Computed values

compound  space group  system  measured  functional  result
Co4IrPd4  Cmcm  -  -  DFT (r2SCAN)  total magnetic moment per atom 1.2 μB/atom
CoGa5(BO3)6  P-3  -  -  DFT (r2SCAN)  formation energy from the elements -2.3 eV atom⁻¹
Mn3Fe3OsN7  R3  no spin  -  DFT (r2SCAN)  V/N 10 Å^3/atom
Co4Mn3CrS8  P-4  -  -  r2SCANh  density 3.67 g/cm3; energy above the convex hull of competing phases 49 meV per atom
Cu3Au-type Pd3Sn  -  -  -  DFT (r2SCAN)  ⟨γ⟩_Wulff 1.37 J m⁻²; area fraction of the dominant facet family in the Wulff shape 54 %; flatness of the minimum-surface-energy crystal shape 1; degree of elongation of the equilibrium particle shape 1; sphericity Ψ of the equilibrium particle shape 0.94; E_f of a 5 nm nanoparticle -0.325 eV atom⁻¹
ordered Sn0.25Ge0.75Te  R3m  -  Sn0.25Ge0.75Te (alloy, R3m): shear modulus 16.5 GPa (resonant ultrasound spectroscopy at room temperature), Young's modulus 42.9 GPa (resonant ultrasound spectroscopy at room temperature)  r2SCAN+rVV10  shear modulus μ 24 GPa; Young's modulus 59 GPa
MgCd2O3  C2/m  -  -  HSEsol  calculated minimum direct energy gap 2.09 eV; calculated E_gap with SO coupling 1.87 eV; density 7.15 g/cm3; energy above the convex hull of competing phases 55 meV per atom
Ba2B2O5  P-1  -  -  DFT (r2SCAN)  formation energy from the elements -3.0 eV atom⁻¹